First-principles data

compound & symmetry & system & observed & theory & remark & result \\
\hline
monoclinic gallium sesquioxide & - & - & formation enthalpy = -1091 kJ/mol & revPBE+D3 & - & ΔHf -1.82 eV atom⁻¹ \\
chalcopyrite copper thiogallate & I-42d & - & band gap = 2.43 eV (chalcopyrite, direct) & r2SCAN+D4 & - & computed smallest direct band-gap energy Eg,dir 1.32 eV \\
rutile nickelous fluoride & P42/mnm & - & - & HSEsol & in its own antiferromagnetic order & magnetic moment 0.00 μB/atom \\
Li2ZnGe & F-43m & on the r2SCAN structure & - & r2SCAN0 & - & computed energy band gap 1.12 eV \\
rock-salt VO & Fm-3m & - & - & vdW-DF3-opt2 & - & computed energy band gap 0.61 eV \\
IrS2 (iridium disulphide) & Pnma & - & volume = 16.54 Å³/atom (diffraction) & B3LYP & - & volume per atom 17.5 Å3/atom \\
double perovskite barium magnesium tungstate & Fm-3m & - & volume = 13.35 Å³/atom (diffraction) & PBE+U & - & volume per atom 13.7 Å3/atom \\
rock-salt magnesium monoxide & - & - & highest zone-centre phonon = 396 cm⁻¹ (rocksalt, single crystal, 300 K, infrared spectroscopic ellipsometry) & revPBE & without LO-TO splitting & highest optical phonon frequency at Γ 350 cm⁻¹ \\
Ba2InSbSe5 & Cmc21 & - & a = 4.305, b = 18.968, c = 13.034 Å (153 K, X-ray diffraction, on the paper's own axes) & r2SCAN & - & b-axis lattice constant 19.222 Å; lattice constant c 13.270 Å \\
Ni2B & I4/mcm & - & a = 4.991, c = 4.247 Å (diffraction) & rVV10 & - & unit-cell parameter a 4.995 Å; lattice constant c 4.285 Å \\
K2Mn(SO4)2·2H2O & P-1 & - & - & r2SCAN0 & - & computed smallest direct band-gap energy Eg,dir 7.34 eV \\
AlB2-type TaB2 & P6/mmm & - & volume = 8.98 Å³/atom (diffraction) & MACE-MPA-0 (a learned potential that was trained on PBE), at its own relaxed structure and not DFT's & - & volume per atom 9.2 Å3/atom \\
inverse spinel diiron nickel tetraoxide & Imma & - & - & HSEsol & - & computed smallest direct band-gap energy Eg,dir 2.93 eV \\
lithium calcium aluminium fluoride (LiCAF) & - & - & volume = 11.57 Å³/atom (diffraction) & HSEsol & - & volume per atom 11.4 Å3/atom \\
strontium hexaferrite (SrM) & - & - & - & r2SCAN+rVV10 & - & ΔHf -1.83 eV atom⁻¹ \\
C11b Hf2Cu & - & - & - & MS2 & - & ΔHf -0.16 eV atom⁻¹ \\